How well do first-principles methods describe MnCuSb (F-43m)?

### Band gap
| source | value | notes |
|---|---|---|
| r2SCAN meta-GGA | 0.00 eV | calculated |
| DFT (PBE) | 0.00 eV | calculated |
| r²SCAN+rVV10 | 0.00 eV | calculated |
| lab | 0 eV | a metal, no gap |

### Bulk modulus
| source | value | notes |
|---|---|---|
| r2SCAN meta-GGA | 84 GPa | calculated |
| lab | 58.2 GPa | powder, synchrotron XRD in a diamond anvil cell |